Simulation summary

chalcopyrite CuInTe$_2$, uniaxial strain ∥ [001]: -0.75% by PBEsol -> atomic volume 29.5 Å3/atom; vs lab value: unstrained CuInTe2 (I-42d): volume = 29.33 Å³/atom (diffraction)
orthorhombic Ti$_4$BC [Imma, orthorhombic], under 8 GPa pressure by SevenNet-l3i5 (machine-learned potential) -> atomic volume 12.8 Å3/atom
trigonal HfTiAsSb [P3m1, trigonal], P3m1 ordering, 38% unlike pairs by PET-OMAD-S (machine-learned potential) -> atomic volume 19.9 Å3/atom
orthorhombic Sc$_3$SiS$_2$ [Immm, orthorhombic], +1% isotropic strain within the (001) plane by r²SCAN -> atomic volume 19.0 Å3/atom
rhombohedral MgCd$_2$Sn$_2$Se$_5$ [R-3m, rhombohedral], R-3m ordering, 20% unlike pairs by PET-OMAD-S (machine-learned potential) -> atomic volume 23.5 Å3/atom
rhombohedral Ga$_7$P$_4$As$_3$ [R3m, rhombohedral] by MACE-MPA-0 (machine-learned potential) -> atomic volume 22.0 Å3/atom
orthorhombic ordered TiBr$_{2.5}$I$_{0.5}$ [Amm2, orthorhombic] by rVV10 -> atomic volume 29.5 Å3/atom
Se2S [P21], at 2 GPa by LDA (remark: doubtful) -> atomic volume 21.4 Å3/atom
monoclinic Al$_2$TeS$_4$ [C2/m, monoclinic] by LDA -> atomic volume 21.7 Å3/atom
Cd3HgZn4S8 [R3m] by HSE06 -> atomic volume 22.7 Å3/atom
Hf₃SSeTe₄ [P3m1, #156], -1.6% biaxial strain in the (0001) plane by r²SCAN+D3(BJ) -> atomic volume 27.7 Å3/atom
Fe2CoMn3 [P2/m], -1% biaxial strain in the (010) plane by PBEsol -> atomic volume 10.0 Å3/atom